Computed values

When VSe2 (P21/m) is calculated with r2SCAN+rVV10, the volume scaling exponent of the magnetic moment is 0.46 and the bulk modulus B is 33.7 GPa. As measured, VSe2 (1T trigonal, P-3m1) has a bulk modulus of 46.5 GPa (300 K, high-pressure powder x-ray diffraction).
When Ti6VSb2 (P-62m) is calculated with r2SCAN, the volume scaling exponent of the magnetic moment is 3.41 and the bulk modulus B is 113 GPa.
We ran r2SCAN+rVV10 on V7Te12 (C2/m) and found that its volume scaling exponent of the magnetic moment is 0.83 and its bulk modulus B is 40.1 GPa.
We ran r2SCAN on TmCoGe (Pnma, No. 62) (remark: 4f moments left out) and found that its volume scaling exponent of the magnetic moment is 2.85 and its bulk modulus B is 103 GPa.